Crystal; Symmetry; Case; Functional; Remark; Result; expt.
TiAl (titanium monoaluminide); Pnma; -; r²SCAN; -; near-Fermi-level density of states (DOS, window half-width ≈ 0.4 eV) 0.624 states/eV per atom; -
Ag3Ga4; I4/mmm; -; PBEsol; -; near-Fermi-level density of states (DOS, window half-width ≈ 0.2 eV) 0.280 states/eV per atom; -
B3 aluminium phosphide; -; -; PET-OMAD-S (machine-learned potential); without LO-TO splitting; top zone-centre optical mode 432 cm⁻¹; zone-centre TO phonon = 440 cm⁻¹ (300 K)
K2InMnF6; Fm-3m; -; PBE+U; -; average volume per atom 17.2 A^3/atom; -
BaTiO3 (barium titanium oxide); Pm-3m; -; PBE+U; -; average volume per atom 13.3 A^3/atom; volume = 12.86 Å³/atom (diffraction)
Sb2RuCoO6; P4mm; -; rev-vdW-DF2; -; total magnetic moment per atom 0.33 μB per atom; -
Ru2Ni; P-3m1; -; PBEsol; -; "near-Fermi-level density of states (DOS, window half-width ≈ 0.2 eV) 1.390 states/eV per atom; ⟨vF⟩ 3.636 10⁵ m/s; polycrystalline shear modulus in the Voigt-Reuss-Hill approximation 142.9 GPa; aggregate Young's modulus Y (VRH) 368.1 GPa; second-order elastic constant C11 525.1 GPa; second-order elastic constant C12 221.0 GPa"; -
Sn2Sb2Te5; R3m; +2% biaxial strain in the (0001) plane, other dimensions held; LDA; -; computed electronic band gap 0.00 eV; -